Computed values

When Rb₃NbSe₃Te (space group Cmc2₁, #36) (Cm chemical order, 40% hetero-pairs) is calculated with PBEsol, the volume is 36.6 Å³ per atom.
When bcc yttrium (at 2 GPa) is calculated with r2SCAN, the volume is 32.0 Å³ per atom. Measurements on Y (P63/mmc) at ambient pressure find a volume of 33.18 Å³/atom (diffraction).
We ran MACE-MPA-0 (machine-learned potential) on In₆CN₂ (space group C2/m, #12) and found that its shear modulus (Hill average) is 20.62 GPa, its Young's modulus (Hill average) is 56.43 GPa, its Poisson's ratio (Hill average) is 0.368, its longitudinal speed of sound in a polycrystal is 3.647 km/s, its transverse speed of sound in a polycrystal is 1.664 km/s and its elastic Debye temperature is 212.8 K.
We ran PBEsol on SmSb₂O₄Cl (space group P4/mmm, #123) and found that its volume is 15.6 Å³ per atom.
When SrCaHf2O6 (space group I-42m) is calculated with PBEsol, the formation energy is -3.48 eV per atom.
We ran r2SCAN on Mg₄HfSiO₈ (space group P3m1, #156) and found that its calculated band gap is 4.99 eV.
We ran PBEsol on BeAg2SnS4 (space group I-42m) and found that its formation energy is -0.42 eV per atom.
We ran PBEsol on BaMn₂Ge₂ (space group I4/mmm, #139) (ε_biax = +1% in the (001) plane) and found that its net magnetic moment is 0.85 μB per atom.
When iron(II) diphosphate (space group P2₁/c, #14) is calculated with PBEsol, the formation energy is -1.82 eV per atom.
We ran HISS on Fe₂PdNi₆ (space group C2/m, #12) and found that its density of states within about 0.2 eV of the Fermi level is 0.288 states/eV per atom, its spin polarisation near the Fermi level is -28.44 % and its largest spin moment on one atom is 3.510 μB.
When Ag₅Pt₅Sn₂ (space group Pmmm, #47) is calculated with rSCAN, the density of states within about 0.4 eV of the Fermi level is 0.434 states/eV per atom.
We ran r2SCAN on PuIn₂ (space group P6/mmm, #191) (remark: not the ground state; doubtful: it relaxed to a cell whose proportions differ from the given one's by over 8%) and found that its formation energy is -0.45 eV per atom.
We ran HSE06+D3 on C₂H₃InClN (space group P2₁/m, #11) (at 0.5 GPa) and found that its calculated band gap is 1.38 eV.
We ran v2-sregTM on Sr₂MgPd₄Sb₃ (space group P4̄m2, #115) ((100) biaxial strain, ε_∥ = +3.6%, ε_⊥ = 0) and found that its calculated band gap is 0.00 eV.
When Y₂PbC (space group P6₃/mmc, #194) is calculated with r2SCAN+SOC, the formation energy is -0.72 eV per atom.
When Sr₂LiAuIn₄ (space group Amm2, #38) is calculated with vdW-DF3-opt1, the density of states within about 0.2 eV of the Fermi level is 0.457 states/eV per atom.